First-principles data

AlCr2VO6 (R3) by r2SCAN+U → ΔHf -2.65 eV per atom
Lu8B18O27Cl24 (P31m) by r2SCAN+rVV10 → ΔHf -2.56 eV per atom
monoclinic K₃LiS₄Si (C2, monoclinic) by PBE → ΔHf -1.20 eV per atom
cubic Al₂BeO₄ (Fd3̄m, cubic) by PBE → ΔHf -2.87 eV per atom [expt.: Al2BeO4 (Pnma): formation enthalpy = -2301 kJ/mol (298 K, Kubaschewski's thermochemical tables)]